At the r2SCAN level, rhombohedral SnCdPb2S4 (space group R-3m) shows an atomic volume of 24.4 A^3/atom. At the r2SCAN+D3(BJ) level, rhombohedral arsenic trioxide (space group R3m) (-3% [1-100] uniaxial strain) shows an atomic volume of 17.8 A^3/atom. Experimentally, unstrained As2O3 (P21/c) has a volume of 15.30 Å³/atom (diffraction). According to PBEsol, tetragonal Ni9Pt2Co (space group P4/mmm) (-1.6% [100] uniaxial strain) has an atomic volume of 11.2 A^3/atom. According to MACE-MPA-0 (machine-learned potential), cubic AlPt7 (space group Fm-3m) (+3% [111] uniaxial strain) has an atomic volume of 15.5 A^3/atom. According to PET-OMat-S (machine-learned potential), tetragonal Mo4Ti3 (space group I4/mmm) has an atomic volume of 16.1 A^3/atom. According to r2SCAN, PrAg7O12 (space group Im-3) (+0.75% uniaxial strain along [110]) has an atomic volume of 12.1 A^3/atom. According to rSCAN, Zr2NbSb (space group P4/mmm) has an atomic volume of 21.1 A^3/atom. At the HSE06 level, monoclinic ordered In0.8Al0.2As (space group Cm) (+1.5% isotropic strain within the (100) plane) shows an atomic volume of 27.7 A^3/atom. According to r2SCAN, monoclinic potassium tetratitanate (space group C2/m) (at 12 GPa) has an atomic volume of 11.7 A^3/atom. According to SevenNet-0 (machine-learned potential), monoclinic W2MoNaSe3 (space group P21/m) has an atomic volume of 21.5 A^3/atom. At the r2SCAN+D3(BJ) level, hexagonal AlPd2Y (space group P63/mmc) (-1% isotropic strain within the (0001) plane) shows an atomic volume of 18.2 A^3/atom. According to r2SCAN, orthorhombic In2CuNi2Pd (space group Cmmm) has an atomic volume of 17.0 A^3/atom.